DFT results

* cubic perovskite CsSnCl3: HSE06 hybrid DFT calculated bandgap energy 1.30 eV; vs experiment: optical gap = 2.83 eV (at room temperature, by diffuse reflectance, on a powder)
* Ta5Si3B (space group P63/mcm): DFT (PBE) average volume per atom 14.8 Å^3/atom
* PdPt2Cl6 (space group P21/c): r2SCAN+rVV10 density 5.97 g/cm^3, formation energy with respect to competing phases 17 meV/atom, cohesive energy 3.36 eV atom⁻¹
* YZrSn (space group Pnma, orthorhombic): r2SCAN meta-GGA average volume per atom 26.4 Å^3/atom
* CaSO4 (space group P-6m2): r2SCAN meta-GGA average volume per atom 14.3 Å^3/atom; vs experiment: CaSO4 (Cmcm): volume = 12.73 Å³/atom (diffraction)
* BaLuCuS3 (space group Cmcm, orthorhombic): r2SCAN meta-GGA bulk modulus B 62 GPa
* 4H-SrMnO3 (space group P63/mmc): r2SCAN meta-GGA density 5.46 g/cm^3, formation energy with respect to competing phases -37 meV/atom, cohesive energy 5.34 eV atom⁻¹
* Na2PdS6 (space group I4/m, tetragonal): r2SCAN+rVV10 total magnetic moment per atom 0.00 μB/atom